First-principles data

| Crystal | Symmetry | Theory | Compression modulus [GPa] | measured |
|---|---|---|---|---|
| Mo2SSe2Te | C2/m | PET-MAD-S 1.6+D3(BJ) (machine-learned potential) | 39 | - |
| Fe4Zn3 | I4/mmm | DFT (PBEsol) | 132 | - |
| CaRu₂CP | Cmcm, No. 63 | PET-OMat-S (machine-learned potential) | 162 | - |
| ordered Cd₀.₇₅Hg₀.₂₅S₀.₅Se₀.₂₅Te₀.₂₅ | Amm2, No. 38 | Stillinger-Weber (force field) | 54 | - |
| K₃NbO₂S₂ | Fmm2, No. 42 | DFT (PBEsol) | 16 | - |
| Ba₂Mg₂BiAsH₂ | P2₁/m, No. 11 | DFT (PBEsol) | 34 | - |
| germanium(IV) sulfide (GeS₂) | P2₁/c, No. 14 | rVV10 | 19 | GeS2 (amorphous): bulk modulus 13.5 GPa |
| SrSiO3 | R-3m | rigid-ion Morse (force field) | 150 | SrSiO3 (Pm-3m): bulk modulus 211 GPa (diamond-anvil cell P-V data) |
| MgCoZn₁₂ | C2/m, No. 12 | SevenNet-l3i5 (machine-learned potential) | 68 | - |
| V₃FePt₁₂ | P4/mmm, No. 123 | DFT (PBEsol) | 270 | - |
| Fe₃CoN₄ | P-43m, No. 215 | PET-OMat-S (machine-learned potential) | 258 | - |
| Mg2Cd4Y3Ag3 | Imm2 | DFT (PBEsol) | 70 | - |
| Mg₃TaTi₂Os₆ | Cmmm, No. 65 | PET-MAD-S 1.6 (machine-learned potential) | 164 | - |
| ordered Ba₀.₇₅Ca₀.₂₅O | Pm-3m, No. 221 | r2SCAN meta-GGA | 82 | - |
| CaOF | C2/m | DFT (PBEsol) | 92 | - |
| Mg₂Y₂Pd₈Sn₃Pb | Cm, No. 8 | SevenNet-0 (machine-learned potential) | 93 | - |